Calculations on the (0001) surface of Ga5Bi2 (R-3m) with r2SCAN+D4 yield a work function of 4.06 eV.
With r²SCAN, we obtain for ScTi2B6 (R-3m) a total magnetic moment per atom of 0.00 μB per atom.
With HSE, we obtain for Nb2RuB2 (P4/mnc) a total magnetic moment per atom of 0.00 μB per atom.
Calculations on HgAs2 (Pna21) with r²SCAN yield an average volume per atom of 27.6 Å³ per atom.
With r²SCAN, we obtain for α-SnO (P4/nmm) a theoretical minimum direct band gap of 2.35 eV. In experiments on it, the smallest direct gap is 2.27 eV.
With HSE, we obtain for KNa2P9 (P1) a total magnetic moment per atom of 0.00 μB per atom.
Calculations on alpha-TiO with GGA-PBEsol yield a total magnetic moment per atom of 0.00 μB per atom.
Calculations on the (0001) surface of Sc3S4 (R-3m) with r²SCAN yield a work function of 5.48 eV.
Calculations on TbAu3In2 (P63/mmc) with r²SCAN yield a bulk modulus B of 98 GPa.
Calculations on YTa3N6 (P21/m) with r²SCAN yield an average volume per atom of 11.3 Å³ per atom.
Calculations on the (001) surface of Sr4Ge3N2 (P21/m) with r2SCAN+rVV10 yield a work function of 3.15 eV.
Calculations on CuAl4 (Cmmm) with r2SCAN, from the Fermi surface yield a directionally averaged Drude plasma energy of 8.34 eV.
With r2SCAN+rVV10, we obtain for LiInTe2 (P-4m2) a static dielectric constant ε_0 of 9.4. Experimentally, LiInTe2 (tetragonal, I-42d) has a static permittivity of 7.9.
With r2SCAN, Reuss's bound at 300 K, we obtain for ZrSn3O8 (P2/m) a B_R (300 K, r2SCAN) of 198.2 GPa.
With r2SCAN+U, we obtain for Cu13Mg3Co4Pt3Rh3O26 (R3) a theoretical VBM–CBM gap of 1.11 eV.
With r2SCAN+rVV10, we obtain for LiBe2GaSe4 (Pmn21) a theoretical density of 4.33 g cm⁻³, an energy relative to competing phases of 32 meV/atom and a crystal binding energy relative to isolated atoms of 3.86 eV/atom.
Calculations on NbSI3 (Pna21) with HSE yield a theoretical minimum direct band gap of 1.92 eV.
Calculations on Sc2CS (R-3m) with r²SCAN yield a theoretical VBM–CBM gap of 0.00 eV.
Calculations on BeIn4Se7 (C2) with r²SCAN yield a theoretical density of 5.13 g cm⁻³, an energy relative to competing phases of 8 meV/atom and a crystal binding energy relative to isolated atoms of 3.32 eV/atom.
With r²SCAN, we obtain for rhombohedral Ca3SiO5 (R3m) an electronic dielectric permittivity ε_el (r2SCAN meta-GGA) of 3.04.
With Boltzmann equation in PET-MAD, on a structure that the potential relaxed and DFT didn't, we obtain for ZnTeO4 (Cmmm) (temperature: 300) an average phonon thermal conductivity at 300 K from Boltzmann transport with an ML potential of 14.14 W/(m·K), a maximum directional lattice thermal conductivity κ_lat at T = 300 K (BTE with MLIP force constants) of 22.82 W/(m·K), a κ_L along the lowest-κ direction at 300 K (MLIP, BTE) of 4.88 W/(m·K), an anisotropy factor κ_lat(max)/κ_lat(min) at T = 300 K from the BTE with MLIP force constants of 4.67, an isotropic average of κ_l at 300 K in the absence of isotopic disorder (MLFF-based Boltzmann transport calculation) of 14.49 W/(m·K) and a mean relative phonon linewidth at 300 K (BTE, machine-learning potential) of 2.49 %.
With r²SCAN, we obtain for YMg4Zr4 (I4/mmm) an E_form of 0.00 eV/atom.
With r2SCAN, quasi-harmonic to first order, we obtain for calcite-type ScBO3 an average linear CTE at 300 K (r2SCAN) of 5.1 ppm/K, a r2SCAN average linear TEC in the range 300–1000 K of 6.5 ppm/K, a r2SCAN-calculated mean Grüneisen constant at 300 K of 0.98, a r2SCAN thermal pressure coefficient at 300 K of 2.53 MPa/K, a r2SCAN lattice thermal expansion coefficient (1/a)(da/dT) at 300 K of 1.6 ppm/K and a r2SCAN lattice thermal expansion coefficient (1/b)(db/dT) at 300 K of 1.6 ppm/K. When it is measured, the linear thermal expansion coefficient is 9.72 10⁻⁶/K (calcite type, along c, 298 K) and the linear thermal expansion coefficient is 1.24 10⁻⁶/K (calcite type, in the basal plane, 298 K).
Calculations on orthorhombic ZnGeN2 (Pna21) (temperature: 300) with HSE yield a phonon thermal conductivity along c at 300 K from Boltzmann transport calculations with the HSE06 hybrid functional of 68.21 W/(m·K).
Calculations on Cu3In (Fm-3m) with r2SCAN+rVV10 yield an average volume per atom of 13.6 Å³ per atom.
With r²SCAN, we obtain for Sr2N (R-3m) an average volume per atom of 29.8 Å³ per atom.
Calculations on Tl2HgSe2 (I4/mmm) with HSE yield a theoretical minimum direct band gap of 0.58 eV.
With G0W0@r2SCAN (with r2SCAN's spin-orbit coupling added), we obtain for Tl2ReTcS4 (P1) a theoretical lowest direct G₀W₀ quasiparticle gap including SOC of 1.70 eV and a theoretical minimum direct gap minus fundamental gap from G0W0 with spin-orbit coupling of 0.14 eV.
Calculations on BPON2 (Cc) with GW (G0W0@r2SCAN) yield a theoretical VBM–CBM gap of 6.79 eV.
With r²SCAN, we obtain for Ag2HgGeS4 (I-42m) an interband spacing to the next-higher band at the electron band edge of 2.55 eV, a closest approach in energy of the top valence band to the next lower band around the VBM of 0.00 eV, a smallest principal effective mass of holes of 0.92 m_e, a hole effective mass in the heaviest direction of 0.99 m_e, a depth of the highest opposite-spin valence state below the valence band maximum of 0.00 eV and an energy separation between the highest and second-highest valence bands at the VBM k-point of 0.00 eV.
Calculations on (NO)(PF6) (Cc) with BSE on r2SCAN yield an oxygen K-edge XANES linear dichroic signal of 15.47 Mb and a BSE core-exciton binding energy of the first O K-edge peak of 7.9 eV.
Calculations on GaAl3N4 (Pm) with HSE yield a theoretical minimum direct band gap of 4.93 eV. As measured, Al0.75Ga0.25N (alloy, wurtzite, P63mc) has a band gap of 5.25 eV (film, 300 K, deep-UV photoluminescence).